Computed values

PET-OMAD-S (machine-learned potential) predicts that HfMoN₂ (P6̄m2) has a formation energy of -1.10 eV atom⁻¹.

r2SCAN meta-GGA gives Ge₃Si (R3m) a formation energy of 0.01 eV atom⁻¹.

r2SCAN meta-GGA gives Ru₃SiV₂Zr₃ (P6̄) a formation energy of -0.43 eV atom⁻¹.

GGA-PBE predicts that O₃SiZn (C2/m) has a formation energy of -2.03 eV atom⁻¹. Experiment gives O3SiZn (phase not stated) a formation enthalpy of -1232 kJ/mol, or -2.554 eV/atom (298 K).

PET-MAD-S 1.6 (machine-learned potential) gives a two-dimensional crystal of AgF₆Si (P1̄) (1L nanosheet) (remark: doubtful: it includes the strain energy of another functional's geometry) a formation energy of -2.51 eV atom⁻¹.

SevenNet-0 (machine-learned potential) gives FeS₄Ti₂ (C2/m) a formation energy of -1.16 eV atom⁻¹.

r2SCAN meta-GGA predicts that GeSiZr₂ (Pmn2₁) (remark: doubtful: it includes the strain energy of another functional's geometry) has a formation energy of -0.92 eV atom⁻¹.

SevenNet-l3i5 (machine-learned potential) predicts that Ag₃AuMg₄ (Im3̄m) has a formation energy of -0.33 eV atom⁻¹.

PET-MAD-S 1.6 (machine-learned potential) gives BaCu (P63/mmc) a formation energy of -0.06 eV atom⁻¹.

r2SCAN meta-GGA gives Hg₃Li₄Mg (Im3̄m) a formation energy of -0.30 eV atom⁻¹.

DFT-LDA predicts that Sr4AlGa3Si4H4 (P3m1) (remark: doubtful: it includes the strain energy of another functional's geometry) has a formation energy of -0.57 eV atom⁻¹.

PW91 gives O₄TiZr (Pmn2₁) (remark: doubtful: it includes the strain energy of another functional's geometry) a formation energy of -3.23 eV atom⁻¹. In experiments on O4TiZr (alloy, Pbcn), the formation enthalpy is -2024 kJ/mol (298.15 K, oxide-melt solution calorimetry).

GGA-PBE gives AgKO₄Y₂ (C2/m) (remark: doubtful: it includes the strain energy of another functional's geometry) a formation energy of -2.43 eV atom⁻¹.

PET-OMat-S (machine-learned potential) gives a sheet of InAlTe3 (Cm) (1 layer) (remark: doubtful: it includes the strain energy of another functional's geometry) a formation energy of -0.30 eV atom⁻¹.

PET-OMat-S (machine-learned potential) predicts that GaAlNAs (P3m1) has a formation energy of -0.26 eV atom⁻¹.

rev-vdW-DF2 gives Pd4S (P-421c) (remark: doubtful: it includes the strain energy of another functional's geometry) a formation energy of -0.20 eV atom⁻¹. When Pd4S (P-421c) is measured, the formation enthalpy is -68 kJ/mol, or -0.14 eV/atom (298 K, thermochemical tables).

PBE+D3 predicts that Se₃Te (P3₁21) (remark: doubtful: it includes the strain energy of another functional's geometry) has a formation energy of 0.03 eV atom⁻¹.

r2SCAN meta-GGA predicts that AlAs₆Ga₃In₂ (Cm) has a formation energy of -0.44 eV atom⁻¹.

revPBE gives In2Al2PSb3 (Pmm2) (remark: doubtful: it includes the strain energy of another functional's geometry) a formation energy of -0.18 eV atom⁻¹.

GGA-PBE gives Bi₃O₄ScSe₂ (Amm2) a formation energy of -1.40 eV atom⁻¹.

PET-MAD-S 1.6 (machine-learned potential) predicts that AlGa₂In₃P₂Sb₄ (C2) has a formation energy of -0.27 eV atom⁻¹.

DFT-LDA gives MoRuCoPtSi8 (P2/m) a formation energy of -0.33 eV atom⁻¹.

r2SCAN meta-GGA predicts that AsTa (I4₁md) has a formation energy of -0.63 eV atom⁻¹.

r2SCAN meta-GGA gives TaWMo (Fmm2) (remark: doubtful: it includes the strain energy of another functional's geometry) a formation energy of -0.07 eV atom⁻¹.

GGA-PBE gives HgS₂Zn (Cm) a formation energy of -0.45 eV atom⁻¹.

MACE-MPA-0 (machine-learned potential) predicts that Si3C2Ge (P21) has a formation energy of 0.14 eV atom⁻¹.

rev-vdW-DF2 predicts that a sheet of TaSn3Se8 (C2/m) (1 layer) has a formation energy of -0.37 eV atom⁻¹.

optB88-vdW predicts that a sheet of TiSnS4 (C2/m) (1 layer) has a formation energy of -0.91 eV atom⁻¹.

PBE+D3(BJ) predicts that a sheet of MoSTe (R3m) (1 layer) has a formation energy of -0.46 eV atom⁻¹.

DFT-LDA predicts that GaRu₃ (I4/mmm) (remark: doubtful: it includes the strain energy of another functional's geometry) has a formation energy of 0.04 eV atom⁻¹.

MACE-MPA-0+D3(BJ) (machine-learned potential) predicts that tetragonal double perovskite GaO₆SbSr₂ has a formation energy of -2.51 eV atom⁻¹.

PET-OMat-S (machine-learned potential) gives GeSi₁₄Sn (Cm) a formation energy of 0.04 eV atom⁻¹.